Computed values

With PBE0, we obtain for Ti₂ScLiO₆ [R3̄] a calculated band gap Eg of 6.10 eV.
Calculations on Nb3AlC2 [P63/mmc] with DFT-r2SCAN yield a density of 6.79 g cm⁻³, an energy relative to the most stable decomposition products of 0 meV per atom, an energy of cohesion of 6.99 eV/atom and an electronic density of states at the Fermi level N(EF) of 0.24 per eV per atom.
Calculations on TaS [P6̄m2] with DFT-r2SCAN yield a heat of formation of -0.80 eV/atom.
Calculations on In₂Ag₂Te₃S [C2] with r²SCAN+rVV10 with independent particles and HSE06's gap yield a difference in optical absorption threshold between polarizations of 0.18 eV, an ε∞ (IPA) of 8.44, a theoretical maximum solar cell efficiency for a film 500 nm thick of 29.2 % and an absorption coefficient at 589 nm of 8.35 per μm.
As measured, Dy2O3 (Ia-3) has a band gap of 4.9 eV (optical edge). With DFT-HSE06, we obtain for Dy2O3 [Ia-3] (remark: 4f levels left out) a calculated direct gap Eg^dir of 5.50 eV.
With HSE06, of the electrons alone, at long wavelengths, we obtain for ScCu₂KB₂S₆ [P6₃/m] a birefringence δ of 0.611 and a refractive index n of 2.141.
Calculations on ZnMgBr₄ [I4₁cd] with DFT-HSE06 yield a calculated direct gap Eg^dir of 5.03 eV.
With DFT-r2SCAN, we obtain for Al₃Ga₂O₈ [C2/m] an atomic volume of 9.7 Å^3/atom.